Computed values

We ran PBEsol on HSE06 bands + SOC on InAl3N3P (space group Pm) (ε_biax = -1.5% in the (001) plane) and found that its mean mobility of electrons over crystal directions at 300 K is 641.9 cm² V⁻¹ s⁻¹, its average electron mobility μe parallel to the strain plane at 300 K is 637.9 cm² V⁻¹ s⁻¹, its out-of-plane component of the electron mobility μn under in-plane strain (300 K) is 649.9 cm² V⁻¹ s⁻¹, its 300 K hole mobility μp, avg. over crystal directions is 75.74 cm² V⁻¹ s⁻¹, its in-plane averaged hole mobility μh (strained plane, T = 300 K) is 107.8 cm² V⁻¹ s⁻¹ and its p-type carrier mobility at 300 K, perpendicular to the plane of applied strain is 11.60 cm² V⁻¹ s⁻¹.
We ran vdW-DF3-opt2 on CsAgTe (space group P-6m2) and found that its lowest optical phonon frequency at Γ (imaginary shown as negative) is 57.83 cm⁻¹.
We ran SevenNet-0 (machine-learned potential) on ZrTiZn2Cu2In2 (space group P-4m2) (remark: doubtful: it relaxed to a cell whose proportions differ from the given one's by over 8%) and found that its formation energy from the elements is -0.15 eV/atom.
When the hafnium sulfide HfS3 (space group P21/m) (-3% uniaxial strain parallel to [010]) is calculated with HSE06+D3(BJ), the calculated direct band gap is 1.774 eV. In the lab, HfS3 (monoclinic ZrSe3-type, P21/m) shows a smallest direct gap of 2.3 eV (nanostructure, UV-vis-NIR absorption).
We ran DFT-HSE06 on the magnesium tin zinc telluride Mg2SnZn2Te5 (space group Imm2) and found that its calculated direct band gap is 1.957 eV.
We ran HISS on the yttrium platinum telluride YPt5Te (space group P4/mmm) and found that its average volume per atom is 18.0 Å^3/atom.
When the rubidium lithium chloride RbLiCl2 (space group P4/nmm) (+0.8% uniaxial strain parallel to [001]) is calculated with DFT-r2SCAN (remark: without LO-TO splitting), the highest optical phonon frequency at Γ is 391 cm⁻¹.
We ran TM on BaSrSb2O4Cl2 (space group Amm2) and found that its calculated direct band gap is 3.135 eV.
When alpha-Mg2C3 is calculated with DFT-PBEsol (remark: without LO-TO splitting), the highest optical phonon frequency at Γ is 1743 cm⁻¹.
When Pt2Mo-type MoNi2 (ε_biax = -3% in the (001) plane) is calculated with PET-OMAD-S (machine-learned potential) (remark: without LO-TO splitting), the highest optical phonon frequency at Γ is 281 cm⁻¹.
When Mg3Cu2 (space group P-3m1) is calculated with DFT-PBEsol, the product of resistivity and electron mean free path along the c direction is 7.816 10⁻¹⁶ Ω m².
We ran DFT-HSE06 on TiNi5 intermetallic (space group Cmmm) and found that its average volume per atom is 11.1 Å^3/atom.
We ran PET-OMAD-S (machine-learned potential) on Y2Ir2In (space group Immm) (+1.5% biaxial strain in the (100) plane) and found that its average volume per atom is 21.3 Å^3/atom.
When Li3SO4F (space group P-43m) is calculated with TPSS, the electron band mass is 0.66 m₀.
When the indium aluminum arsenide In5AlAs6 (space group P3m1) (uniaxially strained by -2.25% along [1-100], zero transverse strain) is calculated with DFT-HSE06, the calculated E_gap is 0.71 eV.
We ran DFT-PBEsol on BaNbNO2 (space group P4mm) (remark: doubtful) and found that its static relative permittivity is 50.2.
We ran DFT-PBEsol on Zr3FeRh2 intermetallic (space group P4/mmm) (remark: without LO-TO splitting) and found that its highest optical phonon frequency at Γ is 214 cm⁻¹.
When ZrSn2S3Se3 (space group P3m1) is calculated with r²SCAN+D3(BJ)-ATM (remark: doubtful), the average high-frequency dielectric constant is 8.024 and the directionally averaged long-wavelength refractive index is 2.833.
When CsIF6 (space group R-3m) is calculated with DFT-PBEsol, the lowest optical phonon frequency at Γ (imaginary shown as negative) is -48.37 cm⁻¹, the average high-frequency dielectric constant is 2.221, the directionally averaged long-wavelength refractive index is 1.490 and the optical birefringence (extraordinary minus ordinary) is 0.007.
We ran PET-OMat-S (machine-learned potential) on Cd5SSe2Te2 (space group R3m) (remark: without LO-TO splitting) and found that its highest optical phonon frequency at Γ is 192 cm⁻¹.
When CdZrIrNi (space group F-43m) is calculated with SevenNet-l3i5 (machine-learned potential), the polycrystalline longitudinal elastic wave velocity vl is 4.256 km/s, the transverse acoustic velocity vT in polycrystalline form is 1.686 km/s and the Debye characteristic temperature from elastic data is 221.9 K.
We ran DFT-PBEsol on In2Al2PAs3 (space group Cm) and found that its average volume per atom is 24.7 Å^3/atom.
When the magnesium cobalt platinum antimonide Mg4Co3PtSb4 (space group P-43m) is calculated with DFT-r2SCAN, the average volume per atom is 18.7 Å^3/atom.
We ran DFT-r2SCAN on Ir5LiAl4 intermetallic (space group P4/mmm) (at the lattice parameters of Ir5ZnAl4) and found that its phonon-induced electrical resistivity parallel to the basal plane at 300 K is 3.006 micro-ohm cm, its e-ph resistivity at 300 K (I ∥ c) is 4.019 micro-ohm cm, its electron-phonon coupling strength λ is 0.136 and its mean free path le of conduction electrons at 300 K is 47.58 nm.
We ran rVV10 on NbReS3Se (space group P3m1) and found that its average volume per atom is 19.6 Å^3/atom.
When LiLaO2 (space group R-3m) is calculated with DSH, the calculated direct band gap is 6.434 eV.
We ran DFT-r2SCAN on CdBe3S3Se (space group Pmm2) (uniaxially strained by +3% along [100], zero transverse strain) and found that its calculated direct band gap is 2.954 eV.
When Pd2Au intermetallic (space group C2/c) is calculated with BLYP, the mean density of states in a window of roughly ±0.2 eV centred on EF is 1.840 states/eV per atom and the E − E(I4/mmm) is 22.79 meV per atom.
When the cesium potassium silver antimonide CsK2Ag3Sb2 (space group R-3m) is calculated with r²SCAN-L (remark: doubtful), the reciprocal of the direction-averaged inverse hole effective mass is 0.579 m₀.
We ran r²SCAN+rVV10 on CrWPt10 intermetallic (space group I4/mmm) (remark: doubtful: it includes the strain energy of another functional's geometry) and found that its mixing energy relative to CrPt5 and WPt5 in the P4/mmm structure is -7.694 meV per atom.
When Ca2Rh3Mg intermetallic (space group R-3m) is calculated with DFT-HSE06, the mean density of states in a window of roughly ±0.2 eV centred on EF is 0.353 states/eV per atom, the Hill-averaged shear modulus GH is 36.25 GPa, the isotropic Young's modulus in the Voigt–Reuss–Hill (VRH) scheme is 96.61 GPa, the second-order elastic constant C11 is 163.4 GPa, the second-order elastic constant C12 is 75.65 GPa and the second-order elastic constant C13 is 56.80 GPa.
When LaNiP (space group I41md) is calculated with DFT-r2SCAN (remark: without LO-TO splitting), the highest optical phonon frequency at Γ is 314 cm⁻¹.